DFT results

At the DFT-r2SCAN level, Lu3Al2F15 (R-3c) shows a V/N of 14.7 Å^3/atom. According to DFT-r2SCAN, calcium indium oxide (CaIn2O4) (#166) has a V/N of 14.8 Å^3/atom. According to DFT-r2SCAN, H7 Lu1 Mo1 Sr1 (#156) has a V/N of 10.6 Å^3/atom. At the DFT-r2SCAN level, Na2ZnSn5 (I-42d) shows a V/N of 28.4 Å^3/atom. At the r²SCAN+rVV10 level, thortveitite-type magnesium diarsenate shows a V/N of 11.7 Å^3/atom. Experimentally, Mg2As2O7 (C2/m) has a volume of 11.77 Å³/atom (diffraction). According to DFT-r2SCAN, KCdGeF7 (C2) has a V/N of 13.8 Å^3/atom. According to r²SCAN+rVV10, Br2 Cr4 Se5 (#12) has a V/N of 21.9 Å^3/atom. According to DFT-PBEsol, Bi1 C4 Cs1 (#164) has a V/N of 21.6 Å^3/atom. At the DFT-HSE06 level, wurtzite gallium(III) phosphide shows a V/N of 20.4 Å^3/atom. In the lab, GaP (F-43m) shows a volume of 20.24 Å³/atom (diffraction). According to DFT-r2SCAN, F7 La1 Pb1 Sr1 (#44) has a V/N of 15.0 Å^3/atom. At the DFT-r2SCAN level, Cu1 Sc2 (#140) shows a V/N of 20.1 Å^3/atom. According to DFT-r2SCAN, Al1 Ti1 V1 (#107) (no spin) has a V/N of 15.2 Å^3/atom. According to DFT-r2SCAN, PbHfO3 (Imma) (no spin) has a V/N of 13.9 Å^3/atom. Measurements on PbHfO3 (Pbam) find a volume of 14.10 Å³/atom (100 K, diffraction). According to r²SCAN+rVV10, K1 S8 Sb5 (#7) has a V/N of 25.8 Å^3/atom. According to DFT-PBEsol, NaBaSb6 (Fm-3m) has a V/N of 27.8 Å^3/atom. At the DFT-r2SCAN level, Cs8 F21 Hf4 Sb1 (#156) shows a V/N of 22.3 Å^3/atom. According to DFT-r2SCAN, Cu1 Na3 O2 (#72) has a V/N of 13.4 Å^3/atom. At the DFT-r2SCAN level, B1 C2 Ca1 Y1 (#11) shows a V/N of 14.8 Å^3/atom. At the DFT-r2SCAN level, Ca4 Ge1 N4 (#14) shows a V/N of 15.4 Å^3/atom. At the DFT-r2SCAN level, Cu1 K1 Te1 (#194) shows a V/N of 28.6 Å^3/atom. In the lab, it shows a volume of 28.57 Å³/atom (diffraction). At the r²SCAN+rVV10 level, C1 I1 Lu1 (#14) shows a V/N of 23.4 Å^3/atom. At the r²SCAN+rVV10 level, As1 I1 Sn1 (#156) shows a V/N of 34.1 Å^3/atom. At the r²SCAN+rVV10 level, MgGePCl3 (Pm) shows a V/N of 24.6 Å^3/atom. At the DFT-r2SCAN level, F6 Lu1 Rb1 Zn1 (#216) shows a V/N of 16.1 Å^3/atom.